formula, space group, case, expt., theory, cell volume per atom [Å3/atom]
trigonal Al2Cu, P-3m1, -2% biaxial strain parallel to (0001), unstrained Al2Cu (I4/mcm): volume = 14.96 Å³/atom (diffraction), WC, 14.0